monoclinic Li3RbCsI5 (Cm); PBEsol; theoretical band gap: 3.82 eV
rhombohedral Zr2SbS (R3m); BLYP; theoretical band gap: 0.00 eV
Zn3AsBr3 (Pm); DD-RSH-CAM; theoretical band gap: 2.93 eV
cubic TiMg6O8 (Fm-3m); HSE06; theoretical band gap: 5.46 eV
zinc-blende MgTe, biaxial ε∥ = -1%, (111) plane; DD-r2SCANH; theoretical band gap: 3.95 eV; vs expt.: unstrained MgTe (F-43m): band gap 3.6 eV
rhombohedral In5As3Sb2 (R3m); HISS; theoretical band gap: 0.00 eV; vs expt.: InAs0.6Sb0.4 (random alloy without CuPt ordering, F-43m): band gap 0.12 eV (film, 13 K, photoluminescence)
trigonal RhCaO6Cl (P312); HSE06; theoretical band gap: 2.46 eV
orthorhombic Zn2LiNaCs2Se4 (C222); LC-ωPBE; theoretical band gap: 7.47 eV
BaSrPb (F-43m); LC-ωPBE; theoretical band gap: 4.24 eV
orthorhombic Cd2MgSe2Te (Imm2); HSE06; theoretical band gap: 1.94 eV
tetragonal PbZnAg2Se4 (I-4), using the Ag2ZnGeSe4 cell parameters; HISS+SOC; theoretical band gap: 0.57 eV
triclinic GaPS2Se2 (P1), using the AlPS2Se2 cell parameters; MN12-SX; theoretical band gap: 2.99 eV